Experimentally, SnTe (Fm-3m) has a melting point of 806 °C. β-SnTe was studied in PBEsol, where its melting point equals 959.5 K. Within PBE, ordered Mg0.5Zn0.5O (Pm) (-2% biaxial strain in the (010) plane) is found to have a distance from zinc to the furthest atom in its first coordination sphere of 2.018 Å and a strain perpendicular to the (010) plane of 2.123 %. As measured, FeI2 (P-3m1) has a formation enthalpy of -0.4079 eV/atom (powder, 298.15 K, solution calorimetry in aqueous KBr and Br2). Within rev-vdW-DF2, CdI2-type FeI2 is found to have a formation energy of -0.36 eV atom⁻¹. Ce2NiZrO6 (Fm-3m) was studied in HSE06, where its magnetic moment equals 0.40 μB per atom. ordered HgS0.8Se0.2 (Cm) was studied in MACE-MPA-0 (machine-learned potential), where its formation energy equals -0.15 eV atom⁻¹. Within PBEsol, Cu2CdSn (P-6m2) (-1.2% biaxial strain in the (11-20) plane) is found to have a volume per atom of 17.8 Å^3/atom. Within PW91, CuGaSSe (I2_12_12_1) is found to have a volume per atom of 20.8 Å^3/atom. In experiments on unstrained SiC (33R, R3m), a = 3.08, c = 83.1 Å. In experiments on unstrained SiC (phase not stated), the density is 3.2 g/cm³ (fiber). Within PBEsol, 39R-SiC (+2.25% uniaxial strain along [0001]) is found to have an a-axis length of 3.075 Å, a unit cell dimension c of 100.4 Å, a theoretical density of 3.157 g/cc, an average nearest-neighbor distance ⟨dNN⟩ of 1.892 Å, a d_min(Si–first shell) of 1.891 Å and a distance from silicon to the furthest atom in its first coordination sphere of 1.926 Å. Zr3NbC4 (Pm-3m) was studied in r2SCAN, where its theoretical density equals 6.851 g/cc, its average nearest-neighbor distance ⟨dNN⟩ equals 2.325 Å, its a-axis length equals 4.649 Å and its average distance from the Nb site to its 6 nearest neighbors equals 2.325 Å. Experimentally, LiF (Fm-3m) at ambient pressure has a melting point of 1133 K. Within r2SCAN, LiF (at 10 GPa) is found to have a melting point of 1886 K. V3RuCo2Si3 (Imm2) (-1.2% biaxial strain in the (001) plane) was studied in PBEsol, where its distance from ruthenium to the furthest atom in its first coordination sphere equals 2.493 Å and its strain perpendicular to the (001) plane equals 1.270 %. AlB7N8 (Imm2) was studied in GFN1-xTB (tight binding) (remark: doubtful: it relaxed to a cell whose proportions differ from the given one's by over 8%), where its theoretical minimum vertical band gap equals 0.877 eV.